## SrCaU2O8 (P2/m)
MACE-MPA-0 (machine-learned potential) results
volume: 13.6 A^3/atom

## cubic perovskite SrFeO3 (Pm-3m)
r2SCAN results
volume: 11.2 A^3/atom

## Sr2HfZrO6 (Fm-3m)
PBEsol results
volume: 13.9 A^3/atom

## ordered In0.5Al0.5Te (R3m)
r2SCAN+SOC results
volume: 28.7 A^3/atom

## Ta3Fe (Pm-3n)
EAM (force field) results
volume: 16.6 A^3/atom

## Fr2NaFeCl6 (Fm-3m)
HSE06 results
volume: 29.2 A^3/atom

## CoNiSi (Pnma)
MACE-MPA-0 (machine-learned potential) results
volume: 10.7 A^3/atom

## Mo4Cr5 (I4/mmm)
SevenNet-0 (machine-learned potential) results
volume: 13.7 A^3/atom

## C40 TaGe2 (P6422)
PET-OMat-S (machine-learned potential) results
volume: 16.5 A^3/atom
observed: volume = 15.79 Å³/atom (diffraction)

## rock-salt UBi
PET-OMat-S (machine-learned potential) results
volume: 32.6 A^3/atom
observed: volume = 32.22 Å³/atom (diffraction)

## YAlN2 (P4/mmm)
HSE06 results
volume: 11.9 A^3/atom

## ordered K2.5Li0.5Sb (R-3m)
optB86b-vdW results
volume: 37.0 A^3/atom

## CaNiSi2 (P63/mmc)
r2SCAN+rVV10 results
volume: 17.1 A^3/atom

## Pt8PdCu2 (C2/m)
EAM (force field) results
volume: 14.2 A^3/atom

## Hf2WPt (Cmmm)
r2SCAN results
volume: 18.1 A^3/atom

## Ba3SrSn2O8 (Amm2)
rigid-ion Morse (force field) results
volume: 16.0 A^3/atom